crystal	space group	system	method	remark	theoretical band gap [eV]	experimental value
WMo₃Te₆S₂	Pm	-	rev-vdW-DF2	-	0.66	-
ScGeSbTe₄	R3m	two-dimensional structure, 1 layer	r²SCAN+rVV10	doubtful: the k-points may have missed a band edge, or a crossing of bands	0.47	-
TiNbC₂(112̄0) surface	R3̄m	9.3 Å film	rSCAN	-	0.00	-
KCl	-	(110) slab, about 8 Å thick, with Na for the outermost K	PBE	-	3.42	-
In4PAsSb2	Pm	-	PBEsol	-	0.00	-
corundum-type In₂O₃(0001) surface	R3̄c	9.8 Å film	PBEsol	-	1.29	bulk In2O3 (corundum (α), R-3c): optical gap = 3.7 eV
wurtzite CdS(112̄0) surface	-	8.3 Å film	PBE	-	1.91	bulk CdS (P63mc): band gap = 2.4 eV (295 K)
InGaZnO₄	R3m	-	PBE	-	1.27	InGaZnO4 (R-3m): band gap = 3.27 eV (powder, optical gap)
ZnHgTe₂	P4̄m2	-	r2SCAN	-	0.47	-
D024 HfPd₃(0001) surface	-	7.0 Å film	r2SCAN	-	0.00	-
Zn5SeTe4	I-4	(100) surface, 14.2 Å film	HSE06@PBE	-	2.05	-
In₂Al₃As₅	Imm2	-	HSEsol	-	1.48	-